Computed values

Zn3Cd3SeTe5 [P3m1] by DFT (PBEsol) (remark: without LO-TO splitting) → highest zone-center phonon frequency 196 cm-1
hexagonal Mn3Ge [P63/mmc], +2.4% biaxial strain in the (11-20) plane by PBEsol+DMFT → theoretical band gap 0.00 eV; vs experiment: unstrained Mn3Ge (phase not stated): band gap = 0 eV (a metal, no gap)
Mg$_{3}$HfTi$_{2}$Zr$_{3}$Pd$_{3}$ [#35] by HSE06 hybrid DFT → theoretical band gap 0.00 eV
BaMg2Au [Cmcm] by r2SCAN meta-GGA → formation energy -0.48 eV/atom
HfTi$_{3}$O$_{8}$ [#10] by PET-OMat-S (machine-learned potential) → volume 11.2 Å³/atom
Ni$_{4}$Al [#87] by DFT (PBEsol) → theoretical band gap 0.00 eV
B2 ZnCu by r2SCAN meta-GGA → volume 12.4 Å³/atom; vs experiment: volume = 12.77 Å³/atom (diffraction)
NaLuSb2O6 [R3] by DFT (PBEsol) → shear modulus (Hill average) 39.51 GPa, elastic constant C44 38.16 GPa, transverse speed of sound in a polycrystal 2.476 km/s, elastic Debye temperature 340.5 K
hcp elemental iron, +0.75% biaxial strain in the (11-20) plane by HSE06 hybrid DFT → theoretical band gap 0.00 eV; vs experiment: unstrained Fe (Im-3m): band gap = 0 eV (a metal, no gap)
Ba2SrNa [F-43m] by rMS-RPBEl → formation energy 0.08 eV/atom
LaAl$_{2}$Si$_{2}$ [#164], on the lattice of MgAl2Si2 by r²SCAN-L → density of states within about 0.2 eV of the Fermi level 0.338 states/eV per atom
CsIrTe$_{2}$ [#166] by PET-OMat-S+D3(BJ) (machine-learned potential) → volume 30.2 Å³/atom
B8 magnesium telluride by PET-MAD-S 1.6+D3(BJ) (machine-learned potential) → mean lattice thermal conductivity at 300 K 4.057 W/(m K), lattice thermal conductivity across the c axis at 300 K 3.594 W/(m K), lattice thermal conductivity along the c axis at 300 K 4.985 W/(m K), mean lattice thermal conductivity at 300 K with a single isotope of each element 4.142 W/(m K)
FeCu$_{2}$Ga$_{4}$ [#139], -2% biaxial strain in the (100) plane by HSE06 hybrid DFT → volume 13.7 Å³/atom
TiIrAl5 [P4/mmm] by HSE06 hybrid DFT (remark: doubtful: the k-mesh, or the interpolation on it, may be too coarse) → density of states within about 0.2 eV of the Fermi level 0.302 states/eV per atom
BeZnPbTe$_{3}$ [#9] by r2SCAN meta-GGA → lowest optical phonon at the zone centre (negative if imaginary) 29.51 cm⁻¹
Lu2In3Ga3N8 [P3m1] by DFT (PBEsol) → mean electron effective mass 0.13 m_e
scheelite-type lead molybdenum oxide by vdW-DF-C09 → volume 14.7 Å³/atom; vs experiment: volume = 14.88 Å³/atom (diffraction)
In$_{5}$P$_{3}$As$_{2}$ [#160] by r2SCAN meta-GGA (remark: without LO-TO splitting) → highest zone-center phonon frequency 329 cm-1
Ca$_{2}$ZnSSe$_{2}$ [#36] by r2SCAN meta-GGA → lowest optical phonon at the zone centre (negative if imaginary) 69.50 cm⁻¹, mean electronic relative permittivity 4.488, long-wavelength refractive index (mean over directions) 2.118
CdSnSe$_{2}$ [#12] by mTASK → density of states within about 0.4 eV of the Fermi level 0.119 states/eV per atom
BiScO3 [R3c], on the lattice of BiGaO3 by HSE06 hybrid DFT → theoretical band gap 4.11 eV
CsRbZn$_{2}$P$_{2}$ [#164] by GW (G0W0@r²SCAN) → theoretical band gap 1.38 eV
As$_{3}$O$_{4}$I [#123] by DFT (PBEsol) → lowest optical phonon at the zone centre (negative if imaginary) -172.7 cm⁻¹